DFT results

Task: estimate the DFT-LDA result for TiCo2Si6 (P-3m1).
Answer: electronic DOS in a window of about ±0.2 eV centered on the Fermi energy 0.361 states/eV per atom

Task: estimate the revTPSS result for LaKAs (Imm2) (at 6 GPa).
Answer: electronic DOS in a window of about ±0.2 eV centered on the Fermi energy 0.558 states/eV per atom

Task: estimate the revTPSS result for TiYH6 (Fm-3m).
Answer: electronic DOS in a window of about ±0.2 eV centered on the Fermi energy 0.662 states/eV per atom, spin polarisation near the Fermi level 99.12 % and largest single-site spin moment (m_max) 0.697 μ_B

Task: estimate the DFT (PBEsol) result for W5Nb3 (Im-3m) (-3.6% biaxial strain in the (001) plane).
Answer: electronic DOS in a window of about ±0.2 eV centered on the Fermi energy 0.447 states/eV per atom, strain energy 65.25 meV atom⁻¹ and mean in-plane stress σ∥ (positive = tensile) -18.55 GPa

Task: estimate the r2SCAN meta-GGA result for ZrMnGe (P-62m) (spins up-up-down).
Answer: electronic DOS in a window of about ±0.2 eV centered on the Fermi energy 0.816 states/eV per atom, spin polarisation near the Fermi level 4.08 % and largest single-site spin moment (m_max) 3.390 μ_B

Q: What does mBEEF give for Hf3SeTe5 (P3m1)?
A: The electronic DOS in a window of about ±0.2 eV centered on the Fermi energy is 0.218 states/eV per atom.

Task: estimate the HSE06 hybrid DFT result for HfFe4Zr (F-43m).
Answer: electronic DOS in a window of about ±0.2 eV centered on the Fermi energy 0.278 states/eV per atom, spin polarisation near the Fermi level 76.62 % and largest single-site spin moment (m_max) 2.937 μ_B

Q: What does rSCAN give for RhHf2 (I4/mmm)?
A: The electronic DOS in a window of about ±0.2 eV centered on the Fermi energy is 0.683 states/eV per atom and the average band velocity magnitude at EF is 3.911 10⁵ m/s.

Task: estimate the r2SCAN meta-GGA result for W5Ti2 (C2/m) (+1.6% uniaxial strain along [010]).
Answer: electronic DOS in a window of about ±0.2 eV centered on the Fermi energy 0.777 states/eV per atom, strain energy 3.657 meV atom⁻¹ and uniaxial tensile stress (negative in compression) 4.808 GPa

Q: What does DFT-LDA give for cubic perovskite lanthanum titanium trioxide (at 16 GPa)?
A: The electronic DOS in a window of about ±0.2 eV centered on the Fermi energy is 0.342 states/eV per atom.

Task: estimate the PBEsol+SOC result for Cu2UP2 (P-3m1) (+0.75% biaxial strain in the (10-10) plane).
Answer: electronic DOS in a window of about ±0.2 eV centered on the Fermi energy 0.961 states/eV per atom, largest single-site spin moment (m_max) 1.685 μ_B and maximum magnitude of the site-projected orbital moment 1.898 μ_B
As measured, unstrained Cu2UP2 (P-3m1) has an ordered moment of 2 μB (for U).

Q: What does r2SCAN meta-GGA give for FeCoPd5 (R3m)?
A: The electronic DOS in a window of about ±0.2 eV centered on the Fermi energy is 0.816 states/eV per atom, the spin polarisation near the Fermi level is -62.58 % and the largest single-site spin moment (m_max) is 3.247 μ_B.

Task: estimate the SOGGA11 result for Cd3SnSe4 (I4/mmm) (-1% biaxial strain in the (001) plane).
Answer: electronic DOS in a window of about ±0.2 eV centered on the Fermi energy 0.154 states/eV per atom, strain energy 2.990 meV atom⁻¹ and mean in-plane stress σ∥ (positive = tensile) -1.651 GPa

Q: What does DFT (PBEsol) give for USn (P63/mmc) (remark: doubtful)?
A: The electronic DOS in a window of about ±0.2 eV centered on the Fermi energy is 2.353 states/eV per atom.

Task: estimate the BEEF-vdW result for orthorhombic tungsten monoboride (+0.8% uniaxial strain along [010]).
Answer: electronic DOS in a window of about ±0.2 eV centered on the Fermi energy 0.422 states/eV per atom, average band velocity magnitude at EF 6.325 10⁵ m/s, strain energy 0.733 meV atom⁻¹ and uniaxial tensile stress (negative in compression) 2.515 GPa

Task: estimate the r2SCAN meta-GGA result for Ti2HfN (Cmmm).
Answer: electronic DOS in a window of about ±0.2 eV centered on the Fermi energy 0.420 states/eV per atom and average band velocity magnitude at EF 3.741 10⁵ m/s